In experiments on O2Zr (P42/nmc), the volume is 11.16 Å³/atom (diffraction). rigid-ion Morse (force field) gives O$_{2}$Zr (space group #137) (remark: doubtful: this method may have relaxed the cell to another structure than the given one) a mean atomic volume of 11.0 Å^3/atom. vdW-DF-C09 predicts that Mg$_{2}$STe (space group #156) has a mean atomic volume of 28.0 Å^3/atom. MACE-MPA-0 (machine-learned potential) gives GaIn$_{4}$Sb$_{5}$ (space group #44) a mean atomic volume of 34.8 Å^3/atom. PBE+D3(BJ) gives HfTaSe4 (space group P2/m) a mean atomic volume of 22.3 Å^3/atom.